crystal & space group & case & functional & remark & result & expt. \\
\hline
W3MoO12 & I4mm & +2.4% uniaxial strain along [100] & PBEsol & - & median energy of the optical transitions 3.977 eV; energy relative to the unstrained cell 11.26 meV/atom; uniaxial stress, positive in tension 10.90 GPa & - \\
beta-beryllium oxide & - & - & PBEsol & - & volume 7.2 Å³/atom & volume = 6.97 Å³/atom (diffraction) \\
NiFe₁₃ & Amm2, no. 38 & -0.75% biaxial strain in the (100) plane & r2SCAN & doubtful: it relaxed to a cell whose proportions differ from the given one's by over 8% & density of states within about 0.4 eV of the Fermi level 0.738 states/eV per atom; spin polarisation near the Fermi level -64.70 %; largest spin moment on one atom 2.908 μB; energy relative to the unstrained cell 1.687 meV/atom; mean in-plane stress, positive in tension -2.932 GPa & - \\
AgCrZr₂ & P4/mmm, no. 123 & - & LAK & doubtful: it includes the strain energy of another functional's geometry & formation energy 0.27 eV/atom & - \\
CrVTi₃N₅ & R3m, no. 160 & +2% biaxial strain in the (0001) plane & PBEsol & - & theoretical band gap 0.00 eV & - \\
YHCl₂ & P6₃/mmc, no. 194 & +0.5% uniaxial strain along [1-100] & r²SCAN+D3(BJ) & - & mean transverse strain -0.105 % & - \\
Rh₄CoCr₂V & I4/mmm, no. 139 & at 6 GPa & PBEsol+DMFT & - & largest lasting moment of a d shell in the paramagnet 1.239 μB; largest instantaneous moment of a d shell 2.416 μB; mass enhancement of the quasiparticles 1.913 & - \\
TaGe₂ (tantalum digermanide) & I4/mmm, no. 139 & - & r²SCAN+rVV10 & - & volume 15.9 Å³/atom & TaGe2 (P6222): volume = 15.79 Å³/atom (diffraction) \\